Calculated properties

PBE force theorem, Monte Carlo gives BaFePdAs2 (space group I4/mmm) (transition: Néel) a Néel temperature by the force theorem of 247 K. HSE06 predicts that half-Heusler RhSnTa has a calculated band gap of 1.6 eV. r2SCAN+U gives BaNiO₂ (space group I4̄2d) a magnetic moment of 0.0 μB/atom. HSE06 gives Rb3Lu(PO4)2 (space group P-3m1) a calculated band gap of 6.4 eV. r2SCAN+U predicts that K3U4O12 (space group R-3m) has a density of 6.72 g/cm³ and an energy above competing phases of 23 meV/atom. r2SCAN+U predicts that Cr₈O₂₁ (space group P1̄) has a magnetic moment of 0.0 μB/atom. r2SCANh gives CoCrO₅P (space group C2/c) a largest atomic moment of 2.63 μB, a magnetisation of 0.00 T and a lead of parallel spins over the best other order of -21 meV per magnetic atom. r²SCAN predicts that AgAsBa₂O₆ (space group I4/m) has a formation energy of -1.8 eV/atom. PBE force theorem, mean field gives CoF₆Mn₂ (space group P3̄1m) (transition: Curie) a mean-field Curie temperature by the force theorem of 357 K. r²SCAN predicts that Ca₂EuP₂ (space group P3̄m1) has a density of 3.53 g/cm³, an energy above competing phases of 6 meV/atom and a cohesive energy of 3.96 eV/atom. vdW-DF-cx predicts that tungsten sulfide selenide (space group R3m) has a calculated excess of a free layer's least direct gap over its band gap of 0.00 eV, a depth of a free layer's highest filled level below the vacuum's of 5.54 eV, a step in the vacuum level across a free layer of 0.71 eV, a calculated excess of a free layer's band gap over the crystal's of 0.91 eV and a net moment of a free layer of 0 μB per nm². r²SCAN gives LiO₆TaW (space group Ima2) a formation energy of -2.6 eV/atom. PBEsol gives calcite-type chromium orthoborate a width W of the frontier d bands of 1.11 eV, a strongest hopping in the frontier d bands of 0.164 eV and a spread of the frontier d orbitals' levels of 0.12 eV. a fit to the RPA's screening (on r2SCAN's bands) predicts that ordered ZnTe₀.₆S₀.₄ (space group I4̄m2) has an inverse range of the screening of 1.21 Å⁻¹. HSE06 predicts that BaNaSb (space group P6̄2m) has a calculated least direct gap of 1.34 eV. r2SCAN+rVV10 gives NaPtRbTe₂ (space group Pmmn) a magnetic moment of 0.0 μB/atom. r2SCAN+rVV10 predicts that BeCuI₃ (space group C222₁) has a calculated least direct gap of 3.15 eV. r²SCAN predicts that N₂NpY (space group P4/nmm) (remark: the magnetic order is undecided) has a largest atomic moment of 2.96 μB, a magnetisation of 0.69 T, a size of the spin polarisation at Fermi level of 50 % and a lead of parallel spins over the best other order of 0.0 meV per magnetic atom. r2SCAN+rVV10 gives CeNO₃W (space group Cc) a formation energy of -2.5 eV/atom. In experiments on O9P2Te2 (Cc), the band gap is 4.3 eV. HSE06 predicts that O₉P₂Te₂ (space group Cc) has a calculated least direct gap of 5.09 eV and a calculated band gap with spin-orbit coupling of 4.95 eV. r²SCAN predicts that Bi₂Pd (space group I4/mmm) has a magnetic moment of 0.0 μB/atom. PBE predicts that orthorhombic lanthanum yttriate has a density of 5.91 g/cm³, an energy above competing phases of 35 meV/atom and a cohesive energy of 7.02 eV/atom. r2SCAN+U gives FeAlSb2O8 (space group P2/m) a calculated band gap of 2.4 eV. In experiments on WTe2 (Pmn21), the density is 9.4 g/cm³. PBE predicts that tungsten(IV) telluride (space group Pnma) has a density of 8.27 g/cm³, an energy above competing phases of -71 meV/atom, a cohesive energy of 4.51 eV/atom and a states at Fermi level of 0.166 per eV per atom.